HSE06 predicts that a neutral Cs interstitial in Cs2SeCl6 (Fm-3m) (36-atom cell) (remark: doubtful) has a calculated widest gap near the Fermi level of 1.419 eV.
HSE06 predicts that a neutral phosphorus vacancy defect (VP) (site 3 of 5) in AlB$_{5}$P$_{5}$As (Pm) (24-atom host supercell) (remark: doubtful: the cell, or its vacuum, may be too small for this result) has a calculated widest gap near the Fermi level of 0.635 eV.
HSE06 predicts that the neutral gallium self-interstitial (Ga$_{i}$) in AuGa$_{5}$Te$_{8}$ (C2) (56-atom host supercell) has a calculated widest gap near the Fermi level of 0.640 eV and a calculated gap between filled and empty levels of 0.000 eV.
HSE06 gives substitutional bismuth on the lead site (BiPb) (site 1 of 2) in trilead tetraoxide (Pb$_{3}$O$_{4}$) (Pbam) (1 in every 12 substituted) (remark: doubtful: a hybrid seldom loses a moment, so this one has probably kept a false state from its start) a calculated widest gap near the Fermi level of 0.780 eV, a calculated gap between filled and empty levels of 0.000 eV, a net spin moment of the cell of 0.000 μB and a largest spin moment on one atom of 0.000 μB. Measurements on undoped Pb3O4 (P42/mbc) find a band gap of 2.1 eV (powder, optical).
DD-RSH-CAM gives a neutral oxygen vacancy defect (VO) in chromium oxytrifluoride (CrOF$_{3}$) (P4$_{1}$) (40-atom host supercell) a calculated widest gap near the Fermi level of 6.988 eV, a calculated gap between filled and empty levels of 6.988 eV, a net spin moment of the cell of 10 μB and a largest spin moment on one atom of 2.517 μB.
r²SCAN+D3(BJ)-ATM gives substitutional cadmium on the indium site (CdIn) in InAl$_{4}$P$_{5}$ (I-4m2) (1 in every 5 substituted) (remark: doubtful: the moment doesn't fit the electron count, so bands are partly filled on this k-mesh) a calculated widest gap near the Fermi level of 1.695 eV and a calculated gap between filled and empty levels of 0.000 eV.
HSE06 gives As substituting for Se (site 1 of 2) in Ag2Ga2Se3Po (C2) (1 in 12) (remark: doubtful) a calculated widest gap near the Fermi level of 0.414 eV and a net spin moment of the cell of 1 μB.
B3LYP gives Pd substituting for Ni in wolframite-type NiMoO4 (P2/c) (1 in 4) (remark: doubtful: a missing or small moment may come from starting with too little spin, or none) a calculated widest gap near the Fermi level of 1.266 eV, a calculated gap between filled and empty levels of 0.000 eV and a net spin moment of the cell of 5.999 μB. Experiment gives undoped NiMoO4 (P2/c) a band gap of 1.7 eV (polycrystal, 295 K, optical reflectance edge).